According to DFT-r2SCAN, monoclinic HfNi3Ge2 in C2/m has a volume of 14 Å³ per atom.

According to DFT-r2SCAN, W2MnB2 in P4/mbm has a volume of 11 Å³ per atom. As measured, W2MnB2 (P4/mbm) has a volume of 10.58 Å³/atom (diffraction).